DFT results

DFT-r2SCAN gives a free-standing 2D crystal of MoSeTe (R3m) (N = 2 layers) a theoretical E<sub>gap</sub> of 0.74 eV.
In experiments on bulk GeO2 (hexagonal, quartz type, P3121), the band gap is 6.6 eV. DFT-PBEsol predicts that the (0001) surface of α-quartz GeO2 (P3221) (11.4 Å film) has a theoretical E<sub>gap</sub> of 3.35 eV.
DFT-r2SCAN gives the (100) surface of VNbO<sub>4</sub> (I-4m2) (7.8 Å thick film) a theoretical E<sub>gap</sub> of 0.17 eV.
HSE06@PBE gives the (110) surface of PbSnTe<sub>2</sub> (P4/mmm) (13.0 Å thick film) a theoretical E<sub>gap</sub> of 1.07 eV.
In experiments on AlP (F-43m), the band gap is 2.43 eV (zincblende, 300 K, indirect). DFT-PBE gives zinc-blende aluminum phosphide a theoretical E<sub>gap</sub> of 1.55 eV.
optB88-vdW gives a sheet of GeBiInSe4 a theoretical E<sub>gap</sub> of 0.67 eV.
DFT-PBE gives Sr<sub>3</sub>HfTaNbO<sub>9</sub> (Amm2) a theoretical E<sub>gap</sub> of 0.00 eV.
Experimentally, bulk AgInTe2 (I-42d) has a band gap of 0.99 eV (300 K, indirect, absorption). HSE06@PBE gives the (110) surface of AgInTe<sub>2</sub> (silver indium telluride) (I-42d) (6.7 Å thick film) a theoretical E<sub>gap</sub> of 1.29 eV.
In experiments on GeTe (R3m), the optical gap is 0.8 eV (crystalline, approximate absorption edge, probably Burstein-shifted above the true gap). optB86b-vdW gives alpha-GeTe (R3m) a theoretical E<sub>gap</sub> of 0.41 eV.
DFT-HSE06 gives the (001) surface of Ge (germanium) (P4<sub>3</sub>2<sub>1</sub>2) (H-capped slab of thickness 5.4 Å) a theoretical E<sub>gap</sub> of 2.45 eV.
Experimentally, bulk Hf3Ge2 (P4/mbm) has a band gap of 0 eV (metallic, no gap). DFT-PBE gives the (100) surface of Hf<sub>3</sub>Ge<sub>2</sub> (P4/mbm) (10.8 Å thick film) a theoretical E<sub>gap</sub> of 0.00 eV.
PBEsol+D3 predicts that a sheet of MgIn2Se4 (R-3m) (2 layers) has a theoretical E<sub>gap</sub> of 0.49 eV.
Experimentally, InSe (phase not stated) has a band gap of 1.32 eV (0 K). PBE0@PBE predicts that monoclinic indium monoselenide has a theoretical E<sub>gap</sub> of 2.23 eV.
optB88-vdW predicts that the (11-20) surface of TaNbC (P3m1) (6.3 Å thick film) has a theoretical E<sub>gap</sub> of 0.00 eV.
In experiments on bulk VSi2 (P6222), the band gap is 0 eV (a metal, no gap). BLYP predicts that the (0001) surface of C40 vanadium disilicide (P6<sub>4</sub>22) (12.6 Å thick film) has a theoretical E<sub>gap</sub> of 0.00 eV.
Experimentally, bulk LaCl3 (P63/m) has a band gap of 7.0 eV. HSE06@PBE predicts that the (0001) surface of hexagonal LaCl3 (P63/m) (4.4 Å film) has a theoretical E<sub>gap</sub> of 7.22 eV.
PW91 gives the (010) surface of In<sub>2</sub>Ga (Fmmm) (4.8 Å thick film) a theoretical E<sub>gap</sub> of 0.00 eV.
DFT-PBEsol gives the (001) surface of AuCuFe2Bi2 (P-4m2) (7.6 Å film) a theoretical E<sub>gap</sub> of 0.00 eV.
r2SCAN+rVV10 gives TiGeO<sub>4</sub> (Cmmm) a theoretical E<sub>gap</sub> of 1.65 eV.
As measured, In0.5Ga0.5As (alloy, F-43m) has a band gap of 0.72 eV (polycrystal, 300 K, direct, n = 5e16 to 2.5e18 cm-3, photoconductivity). HSEsol predicts that CuPt-type In<sub>0.5</sub>Ga<sub>0.5</sub>As (remark: doubtful: the result may owe much to the strain of another method's geometry) has a theoretical E<sub>gap</sub> of 0.16 eV.
Experiment gives Ga2O3 (C2/m) a band gap of 4.9 eV (bulk). HSE06@PBE gives monoclinic gallium oxide a theoretical E<sub>gap</sub> of 4.09 eV.
As measured, CdI2 (P-3m1) has a band gap of 3.48 eV (an indirect gap, at 77 K, by optical absorption, on a single crystal). HSE06@PBE predicts that 2H-cadmium iodide (P-3m1) has a theoretical E<sub>gap</sub> of 3.13 eV.
HSE06@PBE gives the (11-20) surface of ordered ZnS<sub>0.5</sub>Se<sub>0.5</sub> (P3m1) (3.9 Å thick film) a theoretical E<sub>gap</sub> of 4.02 eV.
DFT-PBE predicts that PdPt<sub>3</sub>SiGe<sub>3</sub> (I4mm) has a theoretical E<sub>gap</sub> of 0.00 eV.
PBEsol+D3(BJ) predicts that Cd<sub>2</sub>HgZnS<sub>2</sub>Se<sub>2</sub> (Aem2) has a theoretical E<sub>gap</sub> of 0.33 eV.
DFT-r2SCAN predicts that the (11-20) surface of SnGe (R-3m) (4.4 Å film, hydrogen-capped) has a theoretical E<sub>gap</sub> of 1.62 eV.
DFT-PBEsol predicts that Ti3AlCrN5 (Cm) has a theoretical E<sub>gap</sub> of 0.00 eV.
DFT-HSE06 gives the (010) surface of InAlO<sub>3</sub> (Cc) (6.1 Å thick film) a theoretical E<sub>gap</sub> of 3.60 eV.
DFT-PBEsol predicts that ZrWMo<sub>2</sub>Se<sub>2</sub>Te<sub>6</sub> (Pm) has a theoretical E<sub>gap</sub> of 0.00 eV.
r2SCAN+rVV10 predicts that LaYNb<sub>2</sub>O<sub>8</sub> (C2) has a theoretical E<sub>gap</sub> of 4.01 eV.
Experiment gives TiO2 (TiO2 (B), C2/m) a band gap of 3.0 eV (n-type). DFT (LDA) predicts that the (100) surface of titanium dioxide(B) (C2/m) (17.6 Å thick film) has a theoretical E<sub>gap</sub> of 2.59 eV.
DFT-PBEsol gives a slab cut parallel to the (100) plane of NbWSi<sub>4</sub> (t<sub>film</sub> ≈ 8 Å, surface ∥ parent {001}_tet, As replacing the outermost Si) a theoretical E<sub>gap</sub> of 0.00 eV.